Simulation summary

Sn₃PbI₈ (P3̄m1) by PBEsol+D3(BJ) (remark: doubtful: it includes the strain energy of another functional's geometry) => alloy formation enthalpy from the P3̄m1 parent compounds PbI₂ and SnI₂ 0.295 meV/atom
Mg6SiSn2 (Immm) by PBEsol+D3 => heat of formation -0.18 eV atom⁻¹
TaNb (Cmmm), (010) surface, 18.5 Å film by PET-MAD-S 1.6 (machine-learned potential) => E_surf 2.31 J/m²
B₃NP₂ (Imm2) by MACE-MPA-0 (machine-learned potential) => V/N 10.1 Å3/atom
alpha-GeSe (Pnma), sheet, 1 layer by HSE06@PBE => ionization energy 4.75 eV; vs expt.: GeSe (orthorhombic layered, Pnma): ionisation energy = 5.48 eV (XPS)
HgSb₄ (P2₁/c), (001) facet, 9.5 Å film by HSE03 => computed band gap 0.00 eV
SnBiSbTe₄ (P2₁/m) by DFT-LDA => wavenumber of the lowest-lying optical phonon at the Brillouin zone centre (negative if imaginary) 35.17 cm⁻¹
NaLiSb₂Se₄ (Cm), (010) facet, 5.7 Å film by DFT (PBEsol) => CBM depth below vacuum 4.37 eV